DFT results

Sb6SSe4Te4, silicon substituting for antimony (SiSb) (site 3 of 4) in a sheet, 16.7% Si
functional: HSE
remark: doubtful: a missing or small moment may come from starting with too little spin, or none
calculated maximum gap around the Fermi energy: 0.479 eV
calculated energy of the lowest unoccupied state relative to the highest occupied state: 0.000 eV
net spin magnetisation per cell: 0.000 μ_B
largest local spin magnetic moment μ_spin: 0.000 μ_B

B1 magnesium sulfide
functional: PBE+D3
calculated maximum gap around the Fermi energy: 2.804 eV
calculated energy of the lowest unoccupied state relative to the highest occupied state: 2.804 eV

trigonal ordered WS0.5Se1.5 (P3m1)
functional: HSE06@PBE
calculated maximum gap around the Fermi energy: 1.373 eV
calculated energy of the lowest unoccupied state relative to the highest occupied state: 1.373 eV

GeC, neutral C vacancy in a sheet, 32-atom cell
functional: GGA-PBE
remark: doubtful: the moment doesn't fit the electron count, so bands are partly filled on this k-mesh
calculated maximum gap around the Fermi energy: 0.727 eV
calculated energy of the lowest unoccupied state relative to the highest occupied state: 0.000 eV

3C-SiC (F-43m), N substituting for C, 1 in 27
functional: SCAN
calculated maximum gap around the Fermi energy: 1.691 eV
calculated energy of the lowest unoccupied state relative to the highest occupied state: 0.000 eV
measured: undoped SiC (3C, F-43m): band gap 2.39 eV

rhombohedral HfSiC2 (R3m), phosphorus substituting for carbon (PC) (next to 3 Hf and 1 Si), under +2.25% of biaxial strain in the (0001) plane (on the ordered crystal's own axes), 3.85% P
functional: revPBE
remark: doubtful: the moment doesn't fit the electron count, so bands are partly filled on this k-mesh
calculated maximum gap around the Fermi energy: 0.822 eV
calculated energy of the lowest unoccupied state relative to the highest occupied state: 0.000 eV

zinc-blende CdTe (F-43m), neutral Te vacancy, 32-atom cell
functional: HSE06@PBE
calculated maximum gap around the Fermi energy: 1.805 eV
calculated energy of the lowest unoccupied state relative to the highest occupied state: 1.805 eV
measured: undoped CdTe (zinc blende, F-43m): band gap 1.5 eV

tetragonal ordered Mg0.5Zn0.5Te (P-4m2), gold substituting for zinc (AuZn), 1 in 8
functional: HSEsol
calculated maximum gap around the Fermi energy: 1.651 eV
calculated energy of the lowest unoccupied state relative to the highest occupied state: 0.280 eV
largest local spin magnetic moment μ_spin: 0.150 μ_B

InGaAl2O6 (R3), neutral In vacancy, 40-atom cell
functional: LDA
calculated maximum gap around the Fermi energy: 2.828 eV
calculated energy of the lowest unoccupied state relative to the highest occupied state: 0.000 eV

monoclinic Ta3SbO10 (Pm), neutral oxygen self-interstitial (O_i), 28-atom cell
functional: HSE06@PBE
calculated maximum gap around the Fermi energy: 3.687 eV
calculated energy of the lowest unoccupied state relative to the highest occupied state: 3.687 eV

orthorhombic tantala (Ta2O5) (Cmmm), nitrogen substituting for oxygen (NO) (site 3 of 3), 10% N
functional: HSE06@PBE
remark: doubtful
calculated maximum gap around the Fermi energy: 2.416 eV
measured: undoped Ta2O5 (phase not stated): band gap 3.9 eV

Ga4Te3Se (P3m1), neutral Ga vacancy (site 2 of 4), 32-atom cell
functional: PBE+D3(BJ)
remark: doubtful
calculated maximum gap around the Fermi energy: 0.243 eV

Ga5AlP6 (P3m1), In substituting for Ga (site 3 of 5), 1 in 15
functional: HSE06@PBE
calculated maximum gap around the Fermi energy: 2.169 eV
calculated energy of the lowest unoccupied state relative to the highest occupied state: 2.169 eV

trigonal Mg3Se2Te (P-3m1), neutral copper interstitial defect (Cu_i), 54-atom cell
functional: GGA-PBEsol
calculated maximum gap around the Fermi energy: 0.436 eV
calculated energy of the lowest unoccupied state relative to the highest occupied state: 0.000 eV

cubic calcium chloride (CaCl2) (Fm-3m), tellurium substituting for chlorine (TeCl), 1 in 32
functional: HSE
calculated maximum gap around the Fermi energy: 3.411 eV
calculated energy of the lowest unoccupied state relative to the highest occupied state: 0.967 eV
net spin magnetisation per cell: 1 μ_B
largest local spin magnetic moment μ_spin: 0.435 μ_B
measured: undoped CaCl2 (Pnnm): band gap 10.5 eV (single crystal, XPS and quantum yield)

hexagonal indium nitride, neutral vacancy on the indium sublattice (VIn), 36-atom cell
functional: HSE
remark: doubtful: the moment doesn't fit the electron count, so bands are partly filled on this k-mesh
calculated maximum gap around the Fermi energy: 0.205 eV
calculated energy of the lowest unoccupied state relative to the highest occupied state: 0.000 eV
net spin magnetisation per cell: 3.25 μ_B
largest local spin magnetic moment μ_spin: 0.656 μ_B
measured: undoped InN (P63mc): band gap 0.7 eV (photoluminescence)